Calculated properties

crystal	symmetry	system	theory	remark	calculated energy gap [eV]	measured
C49 HfSi₂	Cmcm, no. 63	-	AM05	-	0.00	band gap 0 eV (metallic, no gap)
CaInCl₃	Cmcm, no. 63	-	PBEsol	-	3.20	-
RbKPdC₂	P3m1, no. 156	-	HSE06	-	2.38	-
CdSiN₂	I4̄2d, no. 122	under 6 GPa	SCAN+rVV10	-	2.35	-
YAgSeS	P3m1, no. 156	1:1 superlattice	HISS	-	3.23	-
HfW₃S₆Te₂	P3m1, no. 156	-	rVV10	-	0.00	-
Ti₄Ta₄SiGe₃	Amm2, no. 38	-1.2% (100) biaxial strain	HSE06	-	0.00	-
Pb₂SeTe	R3m, no. 160	-	LDA	-	0.16	PbSe0.5Te0.5 (alloy, Fm-3m): band gap 0.3 eV (300 K, optical gap)
CaMgC4	Cmmm	-	HSE12	-	3.67	-
Ba₄PoTe₃	Pm3̄m, no. 221	-	HSE06	-	2.25	-
SrSeO₄	I4₁/a, no. 88	-1.5% (001) biaxial strain	vdW-DF-cx	-	2.91	-
Rb₂Li₂MgZnSe₄	C222, no. 21	-	HSE06	-	3.19	-
Al₂Te₃	Cc, no. 9	under 0.5 GPa	HSE06	-	2.17	Al2Te3 (phase not stated) at ambient pressure: band gap 2.5 eV
Cr3Co4Ge2	P-3m1	-	HISS	doubtful: the cell isn't fully relaxed	0.00	-
SrCuBiS₃	Cmcm, no. 63	-	r²SCAN	-	1.77	-
Nb₂AlC	R3m, no. 160	in the unit cell of Nb₂GaC	r²SCAN	-	0.00	unstrained Nb2AlC (MAX phase): band gap 0 eV (metallic, no gap)